First-principles data

compound, space group, system, expt., method, remark, result
TaNb2N3, P-62m, cell parameters taken from TaW2N3, -, AM05, -, calculated band gap E_g 0.00 eV
ZnO, F-43m, -2% biaxial strain in the (001) plane, "unstrained ZnO (wurtzite, P63mc): electron mass 0.28 m_e (isotropic)", WC, -, average electron effective mass 0.12 m_0
Mo3Ru2Al, P4/mmm, -, -, PBEsol, without LO-TO splitting, maximum zone-center phonon frequency (no LO-TO splitting) 341 cm-1
InAlN2, R3m, "(0001) biaxial strain, ε = -0.8%", -, PBEsol, without LO-TO splitting, maximum zone-center phonon frequency (no LO-TO splitting) 724 cm-1
ScAlP2, P3m1, -, -, PBEsol, -, elastic stiffness constant C13 60.79 GPa; elastic stiffness constant C33 102.0 GPa; elastic stiffness constant C44 8.39 GPa; Poisson's ratio (Hill) 0.405; longitudinal acoustic velocity (polycrystalline average) 6.198 km/s; shear sound speed (polycrystalline) 2.480 km/s
ScCu, Pm-3m, cell parameters taken from ScAu, -, LDA, -, average DOS within approximately ±0.2 eV of the Fermi level 0.748 states/eV per atom; mean magnitude of the group velocity on the Fermi surface 4.474 10⁵ m/s; aggregate Young's modulus Y (VRH) 83.50 GPa; elastic stiffness constant C11 96.78 GPa; elastic stiffness constant C12 35.78 GPa; elastic stiffness constant C44 35.39 GPa
GeC, R-3m, uniaxially strained by +2.4% along [0001], -, LDA, doubtful: the gap is so narrow that the bands may be inverted, hole effective mass (harmonic mean over directions) 0.304 m_0
ScInGaN3, P3m1, "(0001) biaxial strain, ε = +2.25%", -, GW (G0W0@LDA), -, "calculated direct gap E_g,dir 2.421 eV"
KMgH3, Pm-3m, -2.25% uniaxial strain along [111], -, PBE+D3(BJ), -, average electron effective mass 0.36 m_0
Cs3KCl4, Pm-3m, -, -, PBEsol, doubtful, hole effective mass (harmonic mean over directions) 1.598 m_0
hexagonal Na3Sb, P63/mmc, -, "band gap 1.1 eV (hexagonal, n-type photocathode)", HSE06@PBE, -, "calculated direct gap E_g,dir 1.027 eV"
c-BN, -, uniaxially strained by +1.5% along [110], -, PET-OMat-S (machine-learned potential), -, E_strained − E_unstrained 3.094 meV/atom; uniaxial tensile stress (negative in compression) 11.55 GPa
3C-SiC, F-43m, uniaxially strained by -1.6% along [110], "unstrained SiC (3C, F-43m): hole mass 0.45 m_e", GFN1-xTB (tight binding), doubtful, hole effective mass (harmonic mean over directions) 0.742 m_0
zinc-blende GaAs, F-43m, -, "a = 5.653 Å (zincblende, table headed low temperature), density 5.316 g/cm³ (zincblende, 300 K)", PBEsol, -, cell parameter a 5.661 Å; ρ_calc 5.296 g/cm³; average distance from each atom to its closest neighbor 2.451 Å; minimum first-shell distance around Ga 2.451 Å; maximum first-shell Ga–neighbour separation r_max 2.451 Å
NaCl-type HfC, -, -, -, r2SCAN, -, average DOS within approximately ±0.4 eV of the Fermi level 0.129 states/eV per atom; Drude plasma energy ħω_p averaged over directions 3.670 eV; orientation-averaged ρλ product 27.98 10⁻¹⁶ Ω m²
rutile-type RuO2, -, at 1.5 gigapascals, -, PBE, -, average DOS within approximately ±0.2 eV of the Fermi level 0.579 states/eV per atom
In3STe2, P-3m1, on the lattice of Pb3STe2, -, PBEsol, -, average DOS within approximately ±0.2 eV of the Fermi level 0.486 states/eV per atom
Si2GeSn, Pmm2, "(001) biaxial strain, ε = +2.25%", -, PBEsol, -, bulk modulus B 62 GPa
β-AgI, P63mc, -, formation enthalpy -14.9 kcal/mol (hexagonal), PBE, -, ΔE_f -0.37 eV per atom
CuI, Cmcm, -, -, PBEsol, -, wavenumber of the lowest-lying optical phonon at the Brillouin zone centre (negative if imaginary) -45.49 cm-1
NaCl-type CaS, -, at 4 gigapascals, "CaS (NaCl type, Fm-3m) at ambient pressure: smallest direct gap 5.34 eV (single crystal, 2 K, direct gap at X point)", r2SCAN, -, "calculated direct gap E_g,dir 3.565 eV"
cubic BAs, -, "(111) biaxial strain, ε = +2.4%", "unstrained BAs (zinc blende, F-43m): smallest direct gap 4.12 eV (300 K, spectroscopic ellipsometry)", HSE06, -, "calculated direct gap E_g,dir 3.834 eV"
InAl2N3, I-4m2, -, -, r2SCAN, -, average electron effective mass 0.23 m_0
Cs2SnBr5Cl, I4mm, -, -, HSEsol, doubtful: it includes the strain energy of another functional's geometry, alloy formation enthalpy from the Fm-3m parent compounds Cs2SnCl6 and Cs2SnBr6 2.222 meV/atom
Nb3In, Fm-3m, -, -, PBEsol, -, ρ_calc 8.953 g/cm³; average distance from each atom to its closest neighbor 2.873 Å; cell parameter a 6.634 Å; average distance between Nb and its 8 nearest neighbours 2.873 Å; average distance between In and its 8 nearest neighbours 2.873 Å
TaNbSi, P3m1, -, -, PBEsol, -, average DOS within approximately ±0.2 eV of the Fermi level 0.494 states/eV per atom; mean magnitude of the group velocity on the Fermi surface 5.162 10⁵ m/s; isotropic shear modulus μ (Hill approximation) 39.22 GPa; aggregate Young's modulus Y (VRH) 109.3 GPa; elastic stiffness constant C11 218.4 GPa; elastic stiffness constant C12 123.4 GPa
ZrW2, Fd-3m, -, "band gap 0 eV (a metal, no gap)", PBEsol, -, calculated band gap E_g 0.00 eV
β-cristobalite SiO2, I-42d, -, SiO2 (phase not stated): band gap 9.0 eV (300 K), LDA, -, calculated band gap E_g 5.80 eV
B2NAs, P-4m2, "+2% biaxial strain in the (100) plane, other dimensions held", -, PBE, -, E_strained − E_unstrained 11.94 meV/atom; average in-plane stress (tensile positive) 9.485 GPa
zinc-blende ZnS, F-43m, +3% biaxial strain in the (001) plane, "unstrained ZnS (cubic, F-43m): electron mass 0.34 m_e", PBEsol, -, average electron effective mass 0.16 m_0
Cs3RbCl4, Pm-3m, -, -, PBEsol, -, volume per atom 39.8 Å3/atom
fcc Cu, -, -, bulk modulus 131 GPa, PBEsol, -, bulk modulus B 165 GPa